anatase-type SnO2 in I4_1/amd; GGA-PBE; D_calc: 5.863 g/cm3; lattice parameter along the a axis: 4.056 angstrom; average distance from the Sn site to its 6 nearest neighbors: 2.092 angstrom [measured: SnO2 (cassiterite, P42/mnm): density 6.95 g/cm³ (single crystal)]
GeTa2C2Sn in P3m1; PW91; density of states N(E) averaged over approximately EF ± 0.2 eV: 0.541 states/eV per atom
MoBaS4 in I4_1/a, uniaxial [001] strain of -3%; GGA-PBEsol; average volume per atom: 27.1 A^3/atom
zinc-blende AlAs in F-43m; r2SCAN meta-GGA; average volume per atom: 22.9 A^3/atom [measured: volume 22.67 Å³/atom (diffraction)]
delta-MoN in P63mc, +2% biaxial strain in the (0001) plane, other dimensions held; DFT-LDA; ⟨dNN⟩: 2.141 angstrom; shortest Mo nearest-neighbour distance: 2.127 angstrom; longest Mo bond length in the first coordination shell: 2.222 angstrom
CuAl in P4/mmm, under biaxial strain of -1% in the (110) plane; GGA-PBE; lowest optical phonon frequency at Γ (imaginary shown as negative): 224.0 cm⁻¹
ordered W0.5Mo0.5Se2, sheet; GGA-PBE; VBM depth below vacuum: 5.21 eV
SnTiSr2O6 in P4mm; r²SCANh; computed band gap: 4.46 eV
Mg2LaKO4 in P4/mmm, under biaxial strain of -1.5% in the (001) plane; GGA-PBEsol; electron band mass: 0.35 m_e
Al7YN8 in P4/mmm; GGA-PBEsol; lattice parameter along the a axis: 3.013 angstrom; unit cell dimension c: 16.40 angstrom; D_calc: 4.347 g/cm3; ⟨dNN⟩: 1.975 angstrom
ordered W0.5Mo0.5S2 in R3m, +3% biaxial strain in (0001), no Poisson relaxation; GFN1-xTB (tight binding) (remark: doubtful: it relaxed to a cell whose proportions differ from the given one's by over 8%); orientationally averaged effective hole mass (harmonic average): 0.627 m_e; ΔE vs. the undeformed cell: 19.95 meV atom⁻¹; mean in-plane stress σ∥ (positive = tensile): 5.912 GPa
Sc2O3 in R-3c, uniaxial [0001] strain of +2%; HSE06 hybrid DFT; computed lowest direct bandgap: 6.180 eV [measured: unstrained Sc2O3 (Ia-3): optical gap 5.65 eV (polycrystal, Tauc analysis of the UV absorption edge)]
TiZrSn2O6 in P4/mmm; GGA-PBE (remark: doubtful: it includes the strain energy of another functional's geometry); formation enthalpy: -2.25 eV/atom
CuMnSSe, sheet; WC (remark: not the ground state); computed band gap: 0.00 eV
Nb3VC2N2 in Cm, +2% uniaxial strain along [001]; GGA-PBEsol; lattice parameter along the a axis: 7.461 angstrom; lattice parameter b: 2.934 angstrom; unit cell dimension c: 7.734 angstrom; D_calc: 7.523 g/cm3; ⟨dNN⟩: 2.155 angstrom; shortest C nearest-neighbour distance: 2.167 angstrom
ZnSn5O6 in Pmm2; r²SCAN+D3(BJ) (remark: doubtful: the gap is so narrow that the bands may be inverted); orientationally averaged effective hole mass (harmonic average): 0.764 m_e
CSiO4 in I41md, -1.2% uniaxial strain along [110]; r2SCAN meta-GGA; mean transverse strain ε_trans: 0.485 %
AuNa2KO2 in I4mm; r2SCAN meta-GGA; average volume per atom: 18.2 A^3/atom [measured: AuNa2KO2 (Pnnm): volume 18.71 Å³/atom (diffraction)]
NaAgLi2H8N4 in C2; GGA-PBEsol; shortest N nearest-neighbour distance: 1.031 angstrom; longest N bond length in the first coordination shell: 1.039 angstrom
HfNbCrN3 in P3m1, +1% uniaxial strain along [0001]; GGA-PBEsol; density of states N(E) averaged over approximately EF ± 0.2 eV: 0.354 states/eV per atom; spin polarization P close to the Fermi level: -6.91 %; largest atomic spin magnetic moment: 1.933 μ_B; ΔE vs. the undeformed cell: 0.846 meV atom⁻¹; applied uniaxial stress (σ > 0 for tension): 3.012 GPa
BaHfO2F2 in R3m; SevenNet-0 (machine-learned potential); bulk modulus: 117 GPa
Ga5InN6 in P31m, +2% biaxial strain in (10-10), no Poisson relaxation; HSE06@PBE; computed lowest direct bandgap: 2.235 eV
Zr2HfGe2O10 in R-3m; GGA-PBE; electron band mass: 0.65 m_e
SiGe in R-3m; GGA-PBE (remark: without LO-TO splitting); top zone-centre optical mode: 457 cm⁻¹ [measured: Si0.5Ge0.5 (diamond-type random alloy, Fd-3m): highest zone-centre phonon 490 cm⁻¹ (film, 300 K, Raman scattering)]
ZnSnAs2 in P-4m2, on the lattice of ZnSnP2; GGA-PBE (remark: without LO-TO splitting); top zone-centre optical mode: 273 cm⁻¹
SnSi5C6 in R3; PBE+D3(BJ); orientationally averaged effective hole mass (harmonic average): 0.661 m_e
ZnMg2O3 in I4/mmm, under biaxial strain of +0.8% in the (001) plane; GLLB-SC; electron band mass: 0.35 m_e
body-centered cubic Nb; GFN1-xTB (tight binding); Voigt–Reuss–Hill shear modulus: 33.87 GPa; modulus of elasticity (Hill average): 91.43 GPa; elastic stiffness c11: 142.4 GPa; elastic stiffness c12: 80.90 GPa; elastic stiffness c44: 36.13 GPa; ν_VRH: 0.350 [measured: shear modulus 37.7 GPa, Young's modulus 105 GPa (293 K, isotropic aggregate), C11 236 GPa (bcc, single crystal), C12 134.5 GPa (bcc, single crystal, 300 K, adiabatic), C44 28.69 GPa (298 K, ultrasonic pulse superposition), Poisson's ratio 0.397 (293 K, isotropic aggregate)]
Ti3NbO8 in P2/m; GGA-PBEsol; shortest Ti nearest-neighbour distance: 1.931 angstrom; longest Ti bond length in the first coordination shell: 2.010 angstrom
Mo4V in Fmmm, uniaxial [100] strain of -4.5%; GGA-PBE; longest Mo bond length in the first coordination shell: 3.199 angstrom; mean transverse strain ε_trans: 1.268 %
K2TlIn in F-43m; GGA-PBE; density of states N(E) averaged over approximately EF ± 0.2 eV: 0.257 states/eV per atom; ⟨vF⟩: 5.459 10⁵ m/s; Voigt–Reuss–Hill shear modulus: 5.81 GPa; modulus of elasticity (Hill average): 15.29 GPa; elastic stiffness c11: 21.10 GPa; elastic stiffness c12: 10.10 GPa
ordered ZnS0.5Te0.5 in R3m; PET-OMat-S (machine-learned potential); average volume per atom: 24.8 A^3/atom